DFT-HSE06 predicts that InWO4 [Cmmm] has a formation energy from the elements of -1.84 eV per atom.
RPBE gives the (150) surface of SrGaGe2 [Cmcm] a N adsorption energy (RPBE) of 0.20 eV.
DFT-r2SCAN gives Sr3Ga2O6 [I4/mmm] a (001) surface energy (lowest-energy termination) of 0.747 J/m2.
r2SCAN disordered spins predicts that Gd2Sn [P63/mmc] (transition: Curie) has a mean-field T_C from the disordered local moment (DLM) state of 1128 K.
DFT-r2SCAN gives CaSc2Rh4Ge3 [P-4m2] a density ρ of 7.08 g/cm3, an E_hull (compound itself excluded from the hull) of 285 meV per atom, a cohesive energy of 5.03 eV per atom and a density of states at the Fermi energy of 0.57 per eV per atom.
a calculation of the electrons' pair interaction (RPA screening on LDA's bands) predicts that V5Al2C3 [R-3m] has an electron-electron repulsion parameter μ of 0.29.
When MnCoRhSn (F-43m) is measured, the saturation moment per atom is 1.208 μB (5 K, SQUID magnetometry). DFT-r2SCAN predicts that quaternary Heusler MnCoRhSn has a net magnetization of 1.29 μ_B/atom.
Measurements on Na2Ta4O11 (R-3c) find a band gap of 4.3 eV (powder). DFT-HSE06 gives Na2Ta4O11 [R-3c] a calculated bandgap energy of 5.05 eV.
PET-MAD scaled to r2SCAN, in a cluster expansion on structures that the potential relaxed and DFT didn't predicts that TcGaSi [I4/mmm] (pair: Ga Si) (remark: for two elements that lie mostly apart) has a critical temperature for disordering from a machine-learned interatomic potential's cluster expansion, scaled to density functional theory of 3450 K.
r2SCAN+rVV10 predicts that Cd3ZnS4 [P-43m] has a density ρ of 4.70 g/cm3, an E_hull (compound itself excluded from the hull) of 12 meV per atom and a cohesive energy of 3.06 eV per atom.
r2SCAN+rVV10 gives delafossite YCuO2 [R-3m] a density ρ of 5.05 g/cm3, an E_hull (compound itself excluded from the hull) of 39 meV per atom and a cohesive energy of 6.16 eV per atom.
In the lab, V3Pt (Pm-3n) shows a volume of 13.89 Å³/atom (diffraction). DFT-r2SCAN predicts that A15 V3Pt [Pm-3n] has a volume per atom of 13.8 Å³ per atom.
DFT-r2SCAN gives BaCuN [C2/c] a net magnetization of 0.00 μ_B/atom.
r2SCAN+rVV10 predicts that ZrAsTe [Immm] has a volume per atom of 23.8 Å³ per atom.
DFT-r2SCAN gives NdHfSbO6 [P312] a density ρ of 7.10 g/cm3 and an E_hull (compound itself excluded from the hull) of 54 meV per atom.
DFT-r2SCAN predicts that Y5Zn2 [C2/c] has a formation energy from the elements of -0.18 eV per atom.
DFT-HSE06 predicts that Ca3MgTe4 [Cmmm] has a calculated direct gap E_g^dir of 2.40 eV.
r2SCAN+rVV10 predicts that EuGa2Te4 [Cccm] (remark: the magnetic order is undecided) has a net magnetization of 0.00 μ_B/atom.
r2SCAN+rVV10 gives the (100) surface of Ba5In2Bi6 [Pbam] a surface energy γ of 0.57 J/m2.
r2SCAN+U gives ZnNiGeO4 [P4122] a formation energy from the elements of -1.74 eV per atom.
DFT-HSE06 gives Ca7CoPt24O48 [Cmmm] a calculated bandgap energy of 1.13 eV.
DFT-r2SCAN gives the (111) surface of ScCu4Sn [F-43m] a r²SCAN adsorption energy of H2O of -0.58 eV, a r²SCAN adsorption energy of NH3 of -0.85 eV and a r2SCAN adsorption energy difference (H2O minus NH3) of 0.271 eV.
r2SCAN+rVV10 predicts that the (210) surface of rock-salt HfN [Fm-3m] has a surface energy γ of 2.66 J/m2.
r2SCAN+rVV10 predicts that the (110) surface of Cu16Hg7IrSi8Te24S8 [Cm] (remark: may be polar) has a surface energy γ of 0.46 J/m2.
DFT-r2SCAN gives the (01-12) surface of RbBS2 [R-3c] a surface energy γ of 0.19 J/m2.
Experiment gives Cu2GeS3 (Cc) a formation enthalpy of -213.7 kJ/mol (298 K, EMF with Cu4RbCl3I2 solid electrolyte). DFT-r2SCAN gives copper germanium sulphide (Cu2GeS3) [Imm2] a formation energy from the elements of -0.41 eV per atom.
r2SCAN+U+rVV10 gives CaCuF4 [I4/mcm] a formation energy from the elements of -3.10 eV per atom.
r2SCAN+rVV10 gives Sc3Bi2Te [Cmcm] a net magnetization of 0.00 μ_B/atom.
r2SCAN+rVV10, harmonic gives Lu3SnC [Pm-3m] a min ω_opt(Γ) (r2SCAN, < 0 if imaginary) of 105 1/cm, a frequency of the top phonon branch at Γ at the r2SCAN level, ignoring LO-TO splitting of 463 1/cm, a r2SCAN frequency of the softest cell-doubling mode (imaginary shown as negative) of 36 1/cm, a frequency of the leading phonon instability in r²SCAN (negative, 0 if no mode is unstable) of 0 1/cm, a highest frequency in the r²SCAN phonon dispersion of 558 1/cm and a ⟨ω_ph⟩ (r2SCAN) of 186 1/cm.
DFT-r2SCAN gives the (112) surface of Ba2BiInS5 [Cmc21] a surface energy γ of 0.56 J/m2.
RPBE gives the (0001) surface of Cu3As [P63/mmc] a non-dissociative O2 adsorption energy with the RPBE functional of -0.36 eV.
r2SCAN+rVV10 gives Ag2CdSnTe4 [I-4] a net magnetization of 0.00 μ_B/atom.